Computed values

formula, space group, case, experimental value, theory, volume [Å³ per atom]
Pb2TiBiSe6, R-3, -2% biaxial strain in the (0001) plane, -, r2SCAN, 28.1
MgBeSi2As4, I-4, -1% biaxial strain in the (001) plane, -, PBEsol, 20.9
Ba₅SnS₆, "C2/m, #12", +1.5% isotropic strain within the (100) plane, -, HSE06, 32.0
wurtzite CuH, -, -, volume 8.36 Å³/atom (diffraction), SevenNet-l3i5+D3(BJ) (machine-learned potential), 7.6
Ge₂TeS₃, "C2, #5", -1% strain applied along the [010] axis, -, r2SCAN, 27.3
Sr₂NbN₃, "C2/c, #15", +2% isotropic strain within the (001) plane, -, SevenNet-0+D3(BJ) (machine-learned potential), 17.9
VFeAs2, Pmc21, spins parallel, -, LDA, 13.5
HfZrTi6Mn4, I4/mmm, at 20 GPa, -, PBEsol, 13.3
SrCaAgMg, "Cm, #8", -, -, r2SCAN, 32.3
Pd6AuLi, P4/mmm, -, -, r2SCAN, 14.9
ZrFeSi, "P4/nmm, #129", -, -, r2SCAN+rVV10, 15.2
Ru₂Ni₄CoCu, "C222, #21", -, -, MACE-MPA-0 (machine-learned potential), 11.9
CaAg₂PbSSe₃, "P1, #1", under 2 GPa, -, PET-MAD-S 1.6 (machine-learned potential), 24.4
Rb₂SiH₆, "Fm-3m, #225", -3% isotropic strain within the (111) plane, -, r2SCAN0, 14.1
Fe4CoPd2Ni, I4/mmm, +2.4% biaxial strain in the (001) plane, -, r2SCAN, 12.8
Ru2NiAl3, P4/mmm, -, -, PBEsol, 12.8
Cu2Sn3Pb, Pn-3m, -, -, r2SCAN, 22.9
TiV₂CrN₄, "Imma, #74", ordered Imma structure with 46% unlike-atom pairs, -, MACE-MPA-0 (machine-learned potential), 8.7
Ga₄Al₂PSb₅, "R3, #146", -3% isotropic strain within the (10-10) plane, -, HSE06, 26.3
Ti₅Te₄, "I4/m, #87", -2% strain applied along the [110] axis, unstrained Ti5Te4 (I4/m): volume 21.65 Å³/atom (diffraction), PET-MAD-S 1.6 (machine-learned potential), 21.6
Mn₂FePd₉, "P-3m1, #164", -, -, HISS, 15.1
laitakarite (Bi₄Se₃), -, -, volume 30.08 Å³/atom (diffraction), SCAN+rVV10, 30.2
LiCN, Pmmn, -, LiCN (Pnma): volume 17.69 Å³/atom (diffraction), r2SCAN, 11.9
K₄Cu₂AsSb, "Amm2, #38", -1% strain applied along the [100] axis, -, HSE06, 30.8